Compound, Symmetry, Case, Method, Remark, Result, observed
rhombohedral La8SbAs4S3, R-3m, -, MACE-MPA-0 (machine-learned potential), -, K_0 67 GPa, -
(110) tetragonal MgYPd2 surface, P4/mmm, 9.5 Å thick film, DFT-r2SCAN, -, calculated band gap 0.00 eV, -
(010) monoclinic LaBiO2Se surface, P21/m, 8.1 Å thick film, DFT-r2SCAN, -, conduction band minimum below the vacuum level 1.79 eV, -
(110) tetragonal Ti4TaRu5 surface, P4/mmm, 6.5 Å thick film, DFT-PBEsol, -, surface energy per unit area 2.77 J m-2, -
cubic Ca2AuGa, Fm-3m, "neutral Ga(i), simulation box of 32 atoms", DFT-PBEsol, -, average DOS within approximately ±0.4 eV of the Fermi level 0.554 states/eV per atom, -
KBiSe2, R3m, "(11-20) surface, 4.2 Å film", DFT-HSE06, -, surface energy per unit area 0.20 J m-2, -
MgTi5N6, C2/m, "(010) surface, 8.9 Å film", DFT-PBEsol, -, average DOS within approximately ±0.2 eV of the Fermi level 0.408 states/eV per atom, -
trigonal Pd13Al9, P-3m1, -, r2SCAN+rVV10, -, average DOS within approximately ±0.4 eV of the Fermi level 0.293 states/eV per atom, -
cubic ordered Hf0.5Zr0.5Cr2, F-43m, -, DFT-r2SCAN, -, lattice parameter a 7.082 angstrom, -
monoclinic RuFeIr3, C2/m, -, DFT-r2SCAN, -, calculated band gap 0.00 eV, -
3R-TaSe2, R3m, -, r2SCAN+D3(BJ), -, lattice parameter a 3.450 angstrom; unit cell dimension c 19.30 angstrom; D_calc 8.489 g/cm^3; average nearest-neighbor distance 2.593 angstrom; mean interatomic distance between tantalum and its 6 nearest neighbouring atoms 2.593 angstrom, "a = 3.437 Å (3R), density = 8.6 g/cm³ (3R)"
monoclinic CsZnAs, C2/m, -, DFT-PBEsol, doubtful, m_e* 0.20 m_0, -
(110) tetragonal MgRh2Al surface, P4/mmm, 6.4 Å thick film, DFT-PBEsol, -, calculated band gap 0.00 eV, -
Mg2Cd3S2Se3, Cm, "(010) surface, 8.4 Å film", DFT-PBEsol, -, surface energy per unit area 0.43 J m-2, -
Sb2OS2, P4/nmm, -, r2SCAN+D3(BJ), -, cell volume per atom 19.7 A^3/atom, Sb2OS2 (P-1): volume = 22.01 Å³/atom (diffraction)
trigonal LaZrNi2Ge2, P-3m1, -, rev-vdW-DF2, -, average DOS within approximately ±0.2 eV of the Fermi level 0.606 states/eV per atom, -